DFT results

In experiments on WSe2 (P63/mmc), the smallest direct gap is 1.69 eV (as the energy of the A exciton, extrapolated to 0 K, by reflectance contrast spectroscopy, on a flake 20 nm thick). TASK gives 2H-tungsten diselenide (space group P6_3/mmc) a calculated E_g^dir of 1.710 eV.
As measured, Zn0.6Mg0.4O (alloy, wurtzite, P63mc) has an optical gap of 4.35 eV (film, 298 K, approximate, excitonic absorption edge, barrier layers, optical transmittance). LAK predicts that Mg2Zn3O5 (magnesium zinc oxide) (space group I4/mmm) has a calculated E_g^dir of 3.847 eV.
PBE0 gives ScGa2AlN4 (scandium gallium aluminum nitride) (space group P-4m2) (-3% biaxial strain in the (110) plane) a calculated E_g^dir of 4.619 eV.
DFT-PBEsol gives Be2Zn2TeSe3 (space group Pm) (-1% biaxial strain in the (100) plane) a calculated E_g^dir of 1.380 eV.
DFT (LDA) predicts that Ba2Mg2P2O (space group I4/mmm) has a calculated E_g^dir of 0.389 eV.
SCAN+rVV10 predicts that YRhTe (space group F-43m) has a calculated E_g^dir of 0.333 eV.
When Ga3AlN4 (alloy, P63mc) is measured, the band gap is 3.95 eV (film, 106 nm, 300 K, spectroscopic ellipsometry). DD-r2SCANH predicts that Ga3AlN4 (space group P3m1) (+2.4% biaxial strain in the (0001) plane, other dimensions held) has a calculated E_g^dir of 3.721 eV.
DFT-r2SCAN gives Rb2SeCl4I2 (space group I4/m) a calculated E_g^dir of 2.069 eV.